Calculated properties

Within DFT-PBE, Al12Ta (Im-3, no. 204) is found to have a lattice parameter along the a axis of 7.669 angstrom, a crystallographic density Dx of 3.716 g/cc, a mean distance to the closest neighbouring atom of 2.779 angstrom and a minimum nearest-neighbour distance of 2.779 angstrom.

PdAuIn4Sb4 (C222) was studied in DFT-PBEsol, where its lattice parameter along the a axis equals 6.366 angstrom, its unit-cell parameter b equals 11.83 angstrom, its unit cell dimension c equals 6.464 angstrom, its crystallographic density Dx equals 8.524 g/cc, its mean distance to the closest neighbouring atom equals 2.791 angstrom and its minimum nearest-neighbour distance equals 2.755 angstrom.

InSbTe3 (R3m, no. 160) was studied in PBE+D3(BJ), where its lattice parameter along the a axis equals 4.275 angstrom, its unit cell dimension c equals 29.16 angstrom, its crystallographic density Dx equals 6.686 g/cc, its mean distance to the closest neighbouring atom equals 2.985 angstrom and its mean layer spacing equals 9.721 angstrom.

Within DFT-PBEsol, tetragonal PTO is found to have a lattice parameter along the a axis of 3.875 angstrom and a unit cell dimension c of 4.191 angstrom. When it is measured, a = 3.903, c = 4.154 Å (tetragonal perovskite, 293 K).

Within PBE+D3(BJ), a substitutional Sb impurity at the Te site (site 3 of 6) in TiZrSeTe3 (Pm, no. 6) (16.7% Sb doping) is found to have a lattice parameter along the a axis of 6.414 angstrom, a unit-cell parameter b of 3.704 angstrom, a unit cell dimension c of 12.78 angstrom, an average distance from the dopant site to its 3 nearest neighbors of 2.888 angstrom and a volume change per atom of -2.013 %.

Within DFT-PBEsol, a substitutional Hf impurity at the vanadium site (5-fold site) in sodium trivanadate (P2_1/m, no. 11) (8.33% Hf doping) is found to have a lattice parameter along the a axis of 7.369 angstrom, a unit-cell parameter b of 3.599 angstrom, a unit cell dimension c of 12.23 angstrom, an average distance from the dopant site to its 5 nearest neighbors of 2.018 angstrom and a volume change per atom of 2.272 %.

Nb2TaN3 (P-6m2, no. 187) was studied in DFT (LDA), where its lattice parameter along the a axis equals 2.918 angstrom and its unit cell dimension c equals 8.542 angstrom.

Within DFT (LDA), ordered NbAs0.25P0.75 (Cm, no. 8) (+1% (001) epitaxial strain, {101} in tetragonal indexing) is found to have a lattice parameter along the a axis of 11.90 angstrom, a unit-cell parameter b of 3.350 angstrom and a unit cell dimension c of 6.643 angstrom.

GaInSeTe (P3m1, no. 156) was studied in PBE+D3(BJ), where its lattice parameter along the a axis equals 4.049 angstrom, its unit cell dimension c equals 16.72 angstrom, its crystallographic density Dx equals 5.474 g/cc, its mean distance to the closest neighbouring atom equals 2.642 angstrom and its mean layer spacing equals 8.358 angstrom.

HCdOCl (P6_3mc, no. 186) was studied in DFT-r2SCAN, where its lattice parameter along the a axis equals 3.687 angstrom, its unit cell dimension c equals 10.27 angstrom, its crystallographic density Dx equals 4.527 g/cc, its mean distance to the closest neighbouring atom equals 1.730 angstrom and its minimum nearest-neighbour distance equals 0.968 angstrom. When it is measured, a = 3.66, c = 10.27 Å (CdI2 type).

Within DFT (LDA), a substitutional Pb impurity at the Sc site in ordered Sc0.5Al0.5N (R-3m, no. 166) (in-plane biaxial strain of +2%, (0001) orientation (pseudocubic {111}), 1-in-8 substitution) is found to have a lattice parameter along the a axis of 3.062 angstrom, a unit cell dimension c of 29.44 angstrom, an average distance from the dopant site to its 6 nearest neighbors of 2.266 angstrom and a volume change per atom of 1.222 %.

Sn3S2Se4 (Cm, no. 8) was studied in PBE+D3(BJ), where its lattice parameter along the a axis equals 13.56 angstrom, its unit-cell parameter b equals 3.777 angstrom and its unit cell dimension c equals 8.844 angstrom.

Nb3BaO6 (R3m, no. 160) was studied in DFT-r2SCAN (remark: doubtful: this method may have relaxed the cell to another structure than the given one), where its lattice parameter along the a axis equals 12.25 angstrom, its unit cell dimension c equals 2.866 angstrom, its crystallographic density Dx equals 6.847 g/cc, its mean distance to the closest neighbouring atom equals 2.129 angstrom and its average distance from Ba to its 8 nearest neighbors equals 2.697 angstrom. Experimentally, it has a = 11.433, c = 3.495 Å (diffraction).

A 2D form of tungsten diselenide was studied in DFT-PBE, where its lattice parameter along the a axis equals 3.322 angstrom and its thickness t measured between outermost atomic centres equals 3.361 angstrom.

Within DFT-PBEsol, a substitutional W impurity at the Mo site in Mo2K3O7I (P6_3/mmc, no. 194) (substituted fraction x = 1/4) is found to have a lattice parameter along the a axis of 6.104 angstrom, a unit cell dimension c of 15.73 angstrom, an average distance from the dopant site to its 4 nearest neighbors of 1.795 angstrom and a volume change per atom of 0.447 %.

A substitutional Ti impurity at the W site in Mo2WTa (P2/m, no. 10) (12.5% Ti doping) was studied in DFT-r2SCAN, where its lattice parameter along the a axis equals 2.779 angstrom, its unit-cell parameter b equals 4.483 angstrom, its unit cell dimension c equals 5.294 angstrom, its average distance from the dopant site to its 8 nearest neighbors equals 2.776 angstrom and its volume change per atom equals -0.028 %.

TaSiC2 (P3m1, no. 156) (with +4.5% equibiaxial strain parallel to (0001) in the ordered crystal's frame) was studied in DFT-PBE, where its lattice parameter along the a axis equals 3.365 angstrom and its unit cell dimension c equals 5.401 angstrom.

Within rev-vdW-DF2, MoWS2Te2 (P3m1, no. 156) is found to have a lattice parameter along the a axis of 3.349 angstrom and a unit cell dimension c of 13.28 angstrom.

A substitutional P impurity at the O site (site 8 of 8) in ordered Hf0.75Zr0.25O2 (P1, no. 1) (substituted fraction x = 1/16) was studied in DFT-PBE, where its lattice parameter along the a axis equals 5.182 angstrom, its unit-cell parameter b equals 5.171 angstrom, its unit cell dimension c equals 5.354 angstrom, its average distance from the dopant site to its 3 nearest neighbors equals 2.472 angstrom and its volume change per atom equals 4.064 %.

barium monoferrite (Fe2BaS4) (I4/m, no. 87) was studied in DFT-PBE, where its lattice parameter along the a axis equals 7.757 angstrom and its unit cell dimension c equals 5.214 angstrom. Experiment gives it a = 7.678, c = 5.292 Å (β).

A substitutional O impurity at the N site (site 1 of 2) in TiZr2N3 (Immm, no. 71) (16.7% O doping) was studied in DFT-PBEsol, where its lattice parameter along the a axis equals 3.156 angstrom, its unit-cell parameter b equals 4.449 angstrom, its unit cell dimension c equals 9.472 angstrom, its average distance from the dopant site to its 6 nearest neighbors equals 2.315 angstrom and its volume change per atom equals 0.501 %.

Within DFT-PBE, ordered Mg0.25Zn0.75O (Cm, no. 8) is found to have a lattice parameter along the a axis of 11.97 angstrom, a unit-cell parameter b of 3.296 angstrom, a unit cell dimension c of 5.685 angstrom, a crystallographic density Dx of 4.784 g/cc, a mean distance to the closest neighbouring atom of 1.994 angstrom and a cell angle beta (conventional cell) of 118.3 deg.

A substitutional In impurity at the Mo site (site 3 of 3) in Mo3WS4Te4 (Pm, no. 6) (substituted fraction x = 1/6) was studied in rev-vdW-DF2, where its lattice parameter along the a axis equals 5.882 angstrom, its unit-cell parameter b equals 3.393 angstrom, its unit cell dimension c equals 13.60 angstrom, its average distance from the dopant site to its 6 nearest neighbors equals 2.751 angstrom and its volume change per atom equals 3.768 %.

ordered MoS1.5Se0.5 (P-3m1, no. 164) was studied in PBE+D3(BJ), where its lattice parameter along the a axis equals 3.179 angstrom and its unit cell dimension c equals 24.48 angstrom.